First-principles data

| compound | symmetry | system | functional | average volume per atom [Å³/atom] | observed |
|---|---|---|---|---|---|
| Cu2CdSnSSe3 | Cm | +3% uniaxial strain along [010] | hybrid DFT (HSE06) | 24.2 | - |
| S1 Se7 Ti1 Zr3 | P3m1 | - | DFT (LDA) | 22.4 | - |
| Ir1 Pd1 Si2 | Pmc2$_{1}$ | - | r2SCAN+rVV10 | 14.4 | - |
| TaNi2Al3 | P4/mmm | - | DFT-PBEsol | 13.2 | - |
| C2 Ta1 W2 | Immm | - | DFT (LDA) | 11.7 | - |
| MgZn4Se5 | I-4m2 | -3% biaxial strain in the (001) plane | DFT-PBEsol | 22.5 | - |
| As2 S1 Sc3 | Immm | (100)-plane biaxial strain: -1% | hybrid DFT (HSE06) | 19.2 | - |
| As3 In4 Sb1 | R3m | (0001)-plane biaxial strain: -1.5% | GFN1-xTB (tight binding) | 29.3 | - |
| 3R-copper aluminum oxide | - | - | AM05 | 10.0 | volume = 10.04 Å³/atom (diffraction) |
| Mo4 Nb1 Ti1 | P3m1 | - | HISS | 15.7 | - |
| Mo1 Pd1 Ti4 | P4/mmm | - | AM05 | 15.5 | - |
| molybdenum monocarbide (MoC) | Cmcm | - | hybrid DFT (HSE06) | 11.0 | - |
| Al1 Cu2 | Cmmm | - | vdW-DF-C09 | 12.4 | - |
| Al1 Ga1 In2 P2 Sb2 | P1 | - | r2SCAN+SOC | 27.0 | - |
| Cu3 Ti1 | Pmmn | -1% axial strain in the [100] direction | PET-OMAD-S (machine-learned potential) | 12.4 | - |
| Ti | P6/mmm | - | HSEsol | 16.5 | Ti (P63/mmc): volume = 17.66 Å³/atom (diffraction) |
| Ag1 Br1 Cl3 In1 | P1 | - | SevenNet-0+D3(BJ) (machine-learned potential) | 29.2 | - |
| Al2 Cu1 Ni1 Pt2 Ti2 | P$\bar{4}$m2 | under 2.5 GPa pressure | DFT-PBEsol | 13.8 | - |
| La2ZnGa3Al4 | P-4m2 | - | vdW-DF-C09 | 20.1 | - |
| PdNO2F6 | Cmmm | at 1.5 GPa | rVV10 | 12.1 | - |
| Pb3 Se1 Te3 Zn1 | Amm2 | - | rev-vdW-DF2 | 33.7 | - |
| WSSe | P-3m1 | - | GFN1-xTB (tight binding) | 17.9 | - |
| Eu1 F1 Li1 S1 | P4/nmm | - | DFT-PBEsol | 16.4 | - |
| As1 Ga4 P3 | P$\bar{4}$3m | - | DFT (r2SCAN) | 20.8 | - |
| AuInSn | P2/m | - | BEEF-vdW | 25.4 | - |
| Zr3Mn3Co3SiGe2 | Imm2 | - | HISS | 13.1 | - |
| Nb2 S1 | P4/nmm | - | SCAN+rVV10 | 17.1 | - |
| ruthenium monoboride (RuB) | P$\bar{6}$m2 | - | SCAN | 10.0 | - |
| Y2Ir2Ag | Immm | - | hybrid DFT (HSE06) | 20.7 | - |
| O1 Ti1 Y1 | P4/nmm | - | DFT (r2SCAN) | 15.4 | - |
| PtGe | P4/nmm | - | BLYP | 18.1 | PtGe (Pnma): volume = 16.14 Å³/atom (diffraction) |
| B1 zirconium carbide | - | - | MS2 | 13.0 | volume = 12.98 Å³/atom (298 K, diffraction) |